First-principles data

r2SCAN run on Nb₂CrCo₃ (P6₃/mmc), zinc substitutional on chromium, dopant: Zn, 16.7% finished: a-axis length = 4.820 Å, c-axis length = 7.571 Å, ⟨d⟩ from the doped site to its 6 NNs = 2.429 Å, relative change in mean atomic volume = 0.344 %
PBE+D3(BJ) run on W4Se5S3 (Cm), As substituting for Se (site 3 of 5), 1 in 10 finished: a-axis length = 25.54 Å, b lattice parameter = 3.236 Å, c-axis length = 5.596 Å, ⟨d⟩ from the doped site to its 3 NNs = 2.549 Å, relative change in mean atomic volume = -0.679 %
PBE run on SnSi₄C₃Ge₂ (R3m) finished: a-axis length = 3.509 Å, c-axis length = 44.31 Å
PBEsol run on Ga₂Al₂As₃Sb (Pmm2) finished: a-axis length = 4.093 Å, b lattice parameter = 8.197 Å, c-axis length = 5.783 Å
PBEsol run on CuAl₃ (C2/m), germanium substitutional on aluminum (next to 9 Al and 3 Cu), 1-in-27 replacement finished: a-axis length = 4.879 Å, b lattice parameter = 2.813 Å, c-axis length = 8.803 Å, ⟨d⟩ from the doped site to its 12 NNs = 2.779 Å, relative change in mean atomic volume = 0.218 %
PBEsol run on TaNbCo6 (P4/mmm) finished: a-axis length = 5.070 Å, c-axis length = 3.585 Å
PBE run on SnPbSTe (R3m) finished: a-axis length = 4.387 Å, c-axis length = 22.09 Å
PBEsol run on PdSeS (P2₁/c) finished: a-axis length = 5.702 Å, b lattice parameter = 7.358 Å, c-axis length = 5.632 Å, volumetric mass density = 6.113 g/cc, mean nearest-neighbour distance = 2.281 Å, lattice parameter β (conventional cell) = 90.56 °
PBEsol run on SiSn (F-43m) finished: a-axis length = 5.995 Å, volumetric mass density = 4.525 g/cc, mean nearest-neighbour distance = 2.596 Å, shortest distance between non-H atoms = 2.596 Å
PBE run on half-Heusler ScAuSn finished: a-axis length = 6.512 Å [measured: a = 6.419 Å (MgAgAs type)]
PBEsol run on sphalerite-type cadmium(II) selenide, chlorine substitutional on selenium, 1-in-16 replacement finished: a-axis length = 6.114 Å, ⟨d⟩ from the doped site to its 4 NNs = 2.786 Å, relative change in mean atomic volume = 1.187 %
LDA run on KLiMnO₂ (C2/m), iron substitutional on manganese, 1-in-6 replacement finished: a-axis length = 10.73 Å, b lattice parameter = 3.320 Å, c-axis length = 8.057 Å, ⟨d⟩ from the doped site to its 4 NNs = 1.975 Å, relative change in mean atomic volume = -0.873 %
r2SCAN run on rock-salt lithium chloride finished: a-axis length = 5.113 Å, volumetric mass density = 2.107 g/cc, mean nearest-neighbour distance = 2.556 Å, average distance from Cl to its 6 nearest neighbors = 2.556 Å [measured: a = 5.14 Å (cubic, 298 K, asymmetric X-ray film method), density = 2.07 g/cm³ (theoretical density)]
PBEsol run on Mn₂Co₂₁B₆ (Fm3̄m), platinum substitutional on cobalt (12-fold site), 1-in-21 replacement finished: a-axis length = 10.33 Å, ⟨d⟩ from the doped site to its 12 NNs = 2.511 Å, relative change in mean atomic volume = 1.960 %
PBE run on PtNi₃Si₈ (P4/mmm), iron substitutional on nickel (site 1 of 2), 1-in-6 replacement finished: a-axis length = 3.866 Å, c-axis length = 11.23 Å, ⟨d⟩ from the doped site to its 8 NNs = 2.329 Å, relative change in mean atomic volume = -1.249 %
LDA run on half-Heusler LuPtBi finished: a-axis length = 6.531 Å [measured: a = 6.58 Å (half-Heusler (MgAgAs type), single crystal, X-ray diffraction)]
PBEsol run on MgZnO₂ (Pmn2₁), +1% biaxial strain in the (001) plane, {100} in the parent tetragonal cell finished: a-axis length = 3.301 Å, b lattice parameter = 5.527 Å, c-axis length = 5.451 Å
LDA run on MgCd2ZnTe4 (I-4) finished: a-axis length = 6.301 Å, c-axis length = 12.63 Å, volumetric mass density = 5.464 g/cc, mean nearest-neighbour distance = 2.671 Å, average distance from Cd to its 4 nearest neighbors = 2.783 Å
r2SCAN run on Li₂Sn₅ (P4/mbm) finished: a-axis length = 10.23 Å, c-axis length = 3.130 Å [measured: a = 10.274, c = 3.125 Å (diffraction)]
r2SCAN run on SnGe3O8 (P2) finished: a-axis length = 4.434 Å, b lattice parameter = 5.432 Å, c-axis length = 4.903 Å, volumetric mass density = 6.536 g/cc, mean nearest-neighbour distance = 1.881 Å, lattice parameter β (conventional cell) = 91.30 °
r2SCAN run on Sn₂Si₅Ge₇ (Cm) finished: a-axis length = 6.972 Å, b lattice parameter = 28.33 Å, c-axis length = 4.034 Å
r2SCAN+rVV10 run on NbWSe4 (P-3m1), Ta substituting for W, 1 in 6 finished: a-axis length = 3.394 Å, c-axis length = 26.05 Å, ⟨d⟩ from the doped site to its 6 NNs = 2.585 Å, relative change in mean atomic volume = 0.712 %
PBE run on gallium orthotantalate (GaTaO₄) (Pmc2₁) finished: a-axis length = 3.034 Å, b lattice parameter = 5.000 Å, c-axis length = 9.989 Å, volumetric mass density = 6.896 g/cc, mean nearest-neighbour distance = 1.953 Å, smallest interatomic separation = 1.940 Å
rVV10 run on boron nitride (BN) (P6̄m2) finished: a-axis length = 2.516 Å, c-axis length = 6.629 Å, volumetric mass density = 2.267 g/cc, mean nearest-neighbour distance = 1.453 Å, average distance from B to its 3 nearest neighbors = 1.453 Å [measured: a = 2.504, c = 6.674 Å (α-BN, graphite type); BN (phase not stated): density = 2.27 g/cm³ (theoretical full density, non-cubic form)]
PBEsol run on InBAs₂ (P3m1) finished: a-axis length = 3.764 Å, c-axis length = 6.573 Å, volumetric mass density = 5.671 g/cc, mean nearest-neighbour distance = 2.228 Å, smallest interatomic separation = 2.063 Å
r2SCAN run on RbLaS₂ (R3̄m), arsenic substitutional on sulfur, 1-in-14 replacement finished: a-axis length = 4.345 Å, c-axis length = 22.94 Å, ⟨d⟩ from the doped site to its 3 NNs = 3.057 Å, relative change in mean atomic volume = 1.173 %
r2SCAN run on NbTi₃O₈ (Cmmm) finished: a-axis length = 6.569 Å, b lattice parameter = 6.619 Å, c-axis length = 5.973 Å
PBEsol run on GeSi9C2 (Pm) finished: a-axis length = 6.270 Å, b lattice parameter = 3.553 Å, c-axis length = 8.772 Å
r2SCAN run on In2PAs (P1), Ge substituting for P (site 3 of 3), 1 in 6 finished: a-axis length = 4.265 Å, b lattice parameter = 7.333 Å, c-axis length = 11.32 Å, ⟨d⟩ from the doped site to its 4 NNs = 2.607 Å, relative change in mean atomic volume = 0.976 %
PBE run on Ga₂AlPAs₂ (I4̄m2), at a (001) biaxial strain of +2%, indices referred to the ordered structure's axes finished: a-axis length = 4.085 Å, c-axis length = 16.66 Å
PBEsol run on Co₂NiAg (P3m1) finished: a-axis length = 2.576 Å, c-axis length = 16.84 Å
r2SCAN run on bcc elemental tantalum finished: a-axis length = 3.311 Å [measured: a = 3.298 Å (cI2)]